1. Na3LaCl6 (R-3, #148), (11-20) facet, 14.0 Å thick: HSE electron affinity 2.09 eV
2. InAlO3 (Pnma, #62), (100) facet, 5.2 Å thick: GGA-PBEsol ionization potential 6.41 eV
3. Ir, (311) facet, 6.9 Å thick: r2SCAN+SOC (remark: doubtful: it includes the strain energy of another functional's geometry) surface energy 3.06 J/m²
4. Ba2AuCu, thin film exposing the (11-20) face, ~9 Å thick: GGA-PBEsol work function 2.64 eV
5. Ca3InN3 (Cmcm, #63): GGA-PBEsol elastic Debye temperature 442.1 K
6. Pd6CoAl2 (Fmmm, #69): GGA-PBEsol net moment 0.24 μB per atom
7. MgYAu2Zn2 (P-3m1, #164): GGA-PBEsol density of states within about 0.2 eV of the Fermi level 0.466 states/eV per atom
8. BaAg2BSe4 (I-42m), C substituting for B, 1 in 4: r²SCAN density of states within about 0.4 eV of the Fermi level 0.309 states/eV per atom
9. AgZn2AlTe4 (I-42m), In substituting for Al, 1 in 4: LDA (remark: doubtful: it includes the strain energy of another functional's geometry) substitution energy 0.45 eV
10. Pd2CuAl (I4/mmm, #139), substitutional Fe impurity at the Pd site (FePd), with 10% iron: HISS density of states within about 0.4 eV of the Fermi level 0.237 states/eV per atom, spin polarisation near the Fermi level -16.49 %, net spin moment of the cell 2.479 μB, largest spin moment on one atom 2.890 μB
11. Er2O2Se (P-3m1, #164): MS-PBEl volume 17.2 Å³ per atom [measured: volume = 16.79 Å³/atom (diffraction)]
12. Co2Sb3 (R-3c, #167), (10-11) facet, 7.9 Å thick: GGA-PBEsol density of states within about 0.2 eV of the Fermi level 0.917 states/eV per atom
13. Cu2Al (P-3m1), (10-10) surface, 10.7 Å film: PBEsol+D3(BJ) work function 4.54 eV
14. La7YCo3 (P3, #143), neutral Y-on-La antisite defect (YLa) (site 3 of 3), simulation box of 33 atoms: r²SCAN density of states within about 0.4 eV of the Fermi level 1.018 states/eV per atom
15. In7GaPAs7 (P1, #1), neutral Ga-on-As antisite defect (GaAs) (site 4 of 7), 32-atom supercell, elemental reference states: GGA-PBEsol (remark: doubtful) defect formation energy 1.58 eV
16. SiO2 (I-42d, #122): r2SCAN+SOC calculated widest gap near the Fermi level 6.551 eV, calculated gap between filled and empty levels 6.551 eV [measured: SiO2 (α-quartz, P3121): band gap = 8.9 eV]